Computed values

With PBEsol, we obtain for scheelite-type BaWO4 (space group I41/a) (at 4.5 GPa) a computed Eg of 4.67 eV.

Calculations on RbInSbH (space group P3m1, trigonal) with PBEsol yield a bulk modulus of 22 GPa.

Calculations on intermetallic FeCu2Ga4 (space group I4/mmm, tetragonal) with LDA (remark: doubtful: it includes the strain energy of another functional's geometry) yield a formation energy of -0.09 eV/atom.

With r2SCAN, we obtain for HfTiB4 (hafnium titanium boride) (space group Pmmm, orthorhombic) a V/N of 9.2 Å3/atom.

With PET-OMAD-S (machine-learned potential), we obtain for magnesium tungstate (space group Cmcm, orthorhombic) a bulk modulus of 57 GPa. Experiment gives MgWO4 (wolframite, P2/c) a bulk modulus of 160 GPa (powder, high-pressure x-ray diffraction).

With HSE06, we obtain for Ag3SO4F (space group P-43m, cubic) (at 16 GPa) a unit-cell edge length a of 4.782 Å, a ρ of 6.661 g/cc, an average nearest-neighbor distance ⟨dNN⟩ of 1.859 Å, a shortest center-to-vertex distance in the O coordination polyhedron of 1.461 Å, a largest O–ligand distance in the first coordination shell of 1.461 Å and a volume change of -15.41 %.

Calculations on D019 WIr3 with r2SCAN yield a 300 K lattice-scattering resistivity in the basal plane of 19.74 μΩ-cm, a phonon-limited resistivity along the c axis at 300 K of 15.67 μΩ-cm, an e-ph coupling constant of 0.404 and a mean free path of electrons at 300 K of 6.668 nm.

Calculations on intermetallic Ni2AgAl3 (space group Cmmm, orthorhombic) with LDA yield a V/N of 12.6 Å3/atom.

With WC, we obtain for ecandrewsite (zinc metatitanate) a computed minimum direct band gap of 3.090 eV. Experiment gives it a band gap of 3.1 eV.

Calculations on LiZr3 (space group P63/mmc) with SG4 yield a V/N of 20.6 Å3/atom.

With PBEsol, we obtain for MgH2 (space group Pnma) a Debye temperature ΘD from the average sound velocity of 711.0 K.

With PBEsol, we obtain for NbSi2C3 (space group I-4m2, tetragonal) a bulk resistivity × MFP, basal plane of 12.28 10⁻¹⁶ Ω m², a ρλ along the c-axis of 28.92 10⁻¹⁶ Ω m², a VRH Poisson's ratio of 0.333, a polycrystalline longitudinal sound velocity of 8.370 km s⁻¹, a vt (polycrystal) of 4.186 km s⁻¹ and a Debye temperature ΘD from the average sound velocity of 618.1 K.